Computed values

PBEsol predicts that Hf2Ir2Co2InPb in P-4m2 has a DOS within ~0.2 eV of E_F of 0.681 states/eV per atom, a DOS spin polarization near E_F of -16.15 % and a largest atomic spin magnetic moment of 1.213 μ_B.
HSE06 predicts that RbYbS2 in P6_3/mmc has a volume per atom of 26.2 A^3/atom. Experimentally, RbYbS2 (R-3m) has a volume of 26.11 Å³/atom (293 K, diffraction).
CHGNet 0.3.0 (machine-learned potential) gives RbKC2O2 in Cmcm (-3% uniaxial strain parallel to [010]) a strain energy of 4.243 meV/atom and a σ_uniaxial (tensile > 0) of -2.585 GPa.
HSE06+D3(BJ) gives CF3I in Cmce a computed lowest direct bandgap of 4.852 eV and a directionally averaged hole effective mass (harmonic mean) of 1.891 m_e.
rVV10 predicts that HfMoSe4 in P-3m1 has an enthalpy of formation of -0.76 eV atom⁻¹.
PBEsol gives BaSrAg2Sb2 in P-3m1 a computed band gap E_g of 0.00 eV.
AM05 predicts that Ca2InGaN2 in P4mm has a computed band gap E_g of 0.00 eV.
BEEF-vdW predicts that CuAgPO3 in Pc has a conduction-band effective mass of 1.94 m_e.
HSE06 predicts that PbSiO4 in F-43m has a computed band gap E_g of 3.04 eV.
PET-OMat-S (machine-learned potential) predicts that CuGe2SeTe2 in Imm2 has a bulk modulus K of 30 GPa.
rVV10 predicts that TaS2 in Fmm2 (started as Cmm2) has a volume per atom of 20.3 A^3/atom. When TaS2 (P63/mmc) is measured, the volume is 19.18 Å³/atom (diffraction).
mTASK gives C5H12Cl2N4OZn in P-1 (at 6 GPa) (remark: doubtful) a directionally averaged hole effective mass (harmonic mean) of 3.279 m_e.